DFT results

With evGW@r2SCAN, we obtain for Cs2SO3 (space group P-3m1) a calculated smallest direct gap of 7.552 eV. With HSE12s, we obtain for BaNbS3 (space group Pm-3m) (+1.5% (001) biaxial strain) a volume of 23.2 Å³ per atom. With QSGW, we obtain for LaScAl2O6 (space group P-3m1) an onset of strong absorption (10 per μm) of 7.231 eV, a reflectance at 589 nm of 9.306 %, a refractive index at 589 nm of 1.878, an extinction coefficient at 589 nm of 0.000, a refractive index at 193 nm of 2.185 and an extinction coefficient at 193 nm of 0.000. Calculations on Sn2CdS3 (space group I4/mmm) (I4mm ordering) with MACE-MPA-0 (machine-learned potential) yield a volume of 24.4 Å³ per atom. Calculations on Ti6NiAl (space group Pm-3) with DFT (PBEsol) yield a density of states within about 0.2 eV of the Fermi level of 1.364 states/eV per atom. With PBEsol+SOC, we obtain for Ti3Pd4 (space group I4/mmm) a density of states within about 0.2 eV of the Fermi level of 0.984 states/eV per atom. With rVV10, we obtain for C8H6N2S6 (space group P21/c) (at a pressure of 1.5 GPa) a volume of 12.3 Å³ per atom. Experiment gives C8H6N2S6 (P21/c) at ambient pressure a volume of 13.60 Å³/atom (150 K, diffraction). With DFT (PBEsol), we obtain for SrCaAl2O5 (space group Cm) (remark: doubtful) a hole mass (harmonic mean over directions) of 1.349 m_e. Calculations on Nb2WMo (space group P4/mmm) with DFT (PBEsol) yield a density of states within about 0.2 eV of the Fermi level of 0.590 states/eV per atom, a mean Fermi velocity of 7.491 10⁵ m/s, a shear modulus (Hill average) of 87.09 GPa, a Young's modulus (Hill average) of 233.4 GPa, an elastic constant C11 of 411.1 GPa and an elastic constant C12 of 159.8 GPa. Calculations on TiMoNiGa5 (space group Pmm2) with PET-OMat-S (machine-learned potential) yield an energy of formation of -0.25 eV per atom. With rev-vdW-DF2, we obtain for GeOTe (space group P21/m) an energy of formation of -0.64 eV per atom. With DFT (PBEsol), we obtain for Ti2V2Si4As3P (space group I4mm) a lowest optical phonon at the zone centre (negative if imaginary) of 132.6 cm⁻¹. With DFT (PBEsol), we obtain for LiCa5Cd5Sn (space group Imm2) an energy of formation of -0.38 eV per atom. With PET-OMat-S (machine-learned potential), we obtain for Pt7Ge (space group Fm-3m) a longitudinal speed of sound in a polycrystal of 3.714 km/s, a transverse speed of sound in a polycrystal of 1.333 km/s and an elastic Debye temperature of 180.5 K. With DFT (PBEsol), we obtain for Ti2MoGe6 (space group C222) a density of states within about 0.2 eV of the Fermi level of 0.333 states/eV per atom, a shear modulus (Hill average) of 111.8 GPa, a Young's modulus (Hill average) of 266.7 GPa, a Poisson's ratio (Hill average) of 0.193, a longitudinal speed of sound in a polycrystal of 6.211 km/s and a transverse speed of sound in a polycrystal of 3.831 km/s. Calculations on InPbIO6 (space group P312) with DFT (PBEsol) yield a static permittivity of 17.2. With hybrid DFT (HSE06), we obtain for Co2NiSi2 (space group R3m) an energy of formation of -0.21 eV per atom. Calculations on AgAlTiO4 (space group I-4) with MACE-MPA-0 (machine-learned potential) yield a bulk modulus of 40 GPa. With hybrid DFT (HSE06), we obtain for NaScAg2Cl6 (space group R3) (at a pressure of 3 GPa) a calculated smallest direct gap of 4.613 eV. With SevenNet-0 (machine-learned potential), we obtain for Zr4TiN5 (space group C2/m) a shear modulus (Hill average) of 76.88 GPa, a Young's modulus (Hill average) of 199.8 GPa, a Poisson's ratio (Hill average) of 0.300, a longitudinal speed of sound in a polycrystal of 6.795 km/s, a transverse speed of sound in a polycrystal of 3.634 km/s and an elastic Debye temperature of 504.1 K. Calculations on CaRuC (space group P4/nmm) with hybrid DFT (HSE06) yield an elastic constant C33 of 71.72 GPa, an elastic constant C44 of 14.93 GPa, a Poisson's ratio (Hill average) of 0.234, a longitudinal speed of sound in a polycrystal of 5.242 km/s, a transverse speed of sound in a polycrystal of 3.087 km/s and an elastic Debye temperature of 380.8 K. Calculations on PbHg2S3 (space group P3m1) with AM05 (remark: doubtful: it includes the strain energy of another functional's geometry) yield an energy of formation of -0.25 eV per atom. With r2SCAN+rVV10, we obtain for CrGeO3 (space group Pmma) (ferromagnetic) a net moment of 0.80 μB per atom. With RPA@r2SCAN, we obtain for SrAgGa3 (space group I4mm) (remark: doubtful: it includes the strain energy of another functional's geometry) an energy of formation of -0.37 eV per atom.